{"formula": "BaY2Te4", "sg": "C2/m", "xc": "r2SCAN+rVV10", "volume per atom [A^3/atom]": 39, "experimental value": "BaY2Te4 (Pnma): volume 34.95 Å³/atom (diffraction)"}
{"formula": "NdMnGe", "sg": "P4/nmm, #129", "xc": "r²SCAN", "volume per atom [A^3/atom]": 22}
{"formula": "Ag2CuO(SeO3)", "sg": "P-1, #2", "xc": "r2SCAN+rVV10", "volume per atom [A^3/atom]": 14}
{"formula": "Cs4NaPbNS3", "sg": "Cmcm", "xc": "r²SCAN", "volume per atom [A^3/atom]": 34}
{"formula": "Ca2OSe", "sg": "P4/nmm, #129", "xc": "r²SCAN", "volume per atom [A^3/atom]": 22}
{"formula": "orthorhombic perovskite rubidium niobate", "xc": "r²SCAN", "volume per atom [A^3/atom]": 14, "experimental value": "volume 13.63 Å³/atom (300 K, diffraction)"}
{"formula": "Sr2La2FeTi3SiN7", "sg": "P21/m, #11", "xc": "r²SCAN", "volume per atom [A^3/atom]": 15}
{"formula": "Li2Mg3VMo6N12", "sg": "P-31m, #162", "xc": "r²SCAN", "volume per atom [A^3/atom]": 9}
{"formula": "BiMg2Se3F", "sg": "P21/m", "xc": "r2SCAN+rVV10", "volume per atom [A^3/atom]": 25}
{"formula": "Ba2AgSbO5", "sg": "Cmcm, #63", "xc": "r²SCAN", "volume per atom [A^3/atom]": 16}
{"formula": "Sr2YbH2Cl2F2", "sg": "Cmce", "xc": "r²SCAN", "volume per atom [A^3/atom]": 18}
{"formula": "ZnNi3S4", "sg": "P3m1, #156", "xc": "r2SCAN+rVV10", "volume per atom [A^3/atom]": 15}
{"formula": "SiOF2", "sg": "Pnma, #62", "xc": "r2SCAN+rVV10", "volume per atom [A^3/atom]": 13}
{"formula": "Mg6ReO8", "sg": "Fm-3m, #225", "xc": "r²SCAN", "volume per atom [A^3/atom]": 10}
{"formula": "InTiIrO5", "sg": "P212121, #19", "xc": "r2SCAN+U", "volume per atom [A^3/atom]": 11}
{"formula": "ScAl4Bi4", "sg": "Pm, #6", "xc": "r2SCAN+rVV10", "volume per atom [A^3/atom]": 26}